DFT results

* chromium diboride (R-3m): DFT (PBEsol) lowest optical phonon at the zone centre (negative if imaginary) 279.0 cm⁻¹
* TaVNbRu (P4mm): HSEsol density of states within about 0.2 eV of the Fermi level 0.416 states/eV per atom, mean Fermi velocity 5.603 10⁵ m/s
* MgCdSe2 (R3m), -2.4% uniaxial strain along [0001]: r2SCAN meta-GGA volume 27.2 Å³ per atom
* Cd6S3Se2Te (C2/m): r2SCAN meta-GGA formation energy -0.63 eV per atom
* orthorhombic silicon(IV) selenide: r2SCAN+D3(BJ) volume 28.0 Å³ per atom; vs experimental value: volume = 28.25 Å³/atom (diffraction)
* KAuI2 (P63/mmc): MS0 formation energy -0.88 eV per atom
* TiZrBi (I4/mmm): WC density of states within about 0.2 eV of the Fermi level 1.133 states/eV per atom
* ScYAlN3 (P-3m1): HSE06 hybrid DFT calculated band gap 1.25 eV
* Sr2ZnPbTe4 (P2/m): DFT (PBEsol) bulk modulus 42 GPa
* HfZr2CN2 (Imm2): PET-OMAD-S (machine-learned potential) lowest optical phonon at the zone centre (negative if imaginary) 155.4 cm⁻¹
* NaN3 (I4/mcm): DD-RSH-CAM calculated band gap 7.07 eV
* zinc titanium nitride (I-42d): r2SCAN meta-GGA (remark: doubtful: two programs disagree under PBEsol; without LO-TO splitting) highest zone-center phonon 771 cm⁻¹